First-principles data

Compound & Symmetry & Theory & Result & experiment \\
\hline
Ba1 Ge2 Ru1 & P2$_{1}$/m, #11 & DFT-r2SCAN & reflectance (450 nm) 45 %; reflectance (550 nm) 48 %; reflectance (633 nm) 49 %; reflectance (650 nm) 48 % & - \\
Ba2 Fe1 Gd1 O6 & Fm$\bar{3}$m, #225 & r2SCAN+U & electrons per atom (filled shells, Fe 3d) 5.6; band centre from the valence band top (filled shells, Fe 3d) -5.41 eV; electrons per atom (filled shells, O 2p) 5.0; band centre from the valence band top (filled shells, O 2p) -1.85 eV & - \\
Ag3 Au1 Sr2 & Cm, #8 & DFT-r2SCAN & interband ε2 (3 eV) 5.4; interband ε2 (5 eV) 4.3 & - \\
NiTeF6 & R-3 & DFT-HSE06 & sizes of the largest moments within atomic spheres (Ni) 1.76 μB & - \\
Ca2 Cd1 Ir1 O6 & R$\bar{3}$, #148 & r2SCAN shifted to the HSE06 gap & refractive index at 589 nm (across c) 3.01; refractive index at 589 nm (along c) 3.05 & - \\
Sr2InBi5 & I4/mmm & r2SCAN+rVV10 & mean Bader basin volume (Sr) 19.7 Å³; mean Bader basin volume (In) 29.9 Å³; mean Bader basin volume (Bi) 35.9 Å³ & - \\
NaYbF4 & P1 & DFT-r2SCAN & energy above hull 5 meV/atom; cohesive energy 4.88 eV/atom; density 6.46 g/cm³; formation energy with spin-orbit coupling -3.794 eV/atom & NaYbF4 (alloy, P-6): formation enthalpy = -2253 kJ/mol, or -3.891 eV/atom (298 K, oxide melt solution calorimetry) \\
Al3 Pd4 Si1 & R3, #146 & DFT-r2SCAN & formation energy -0.8 eV per atom & - \\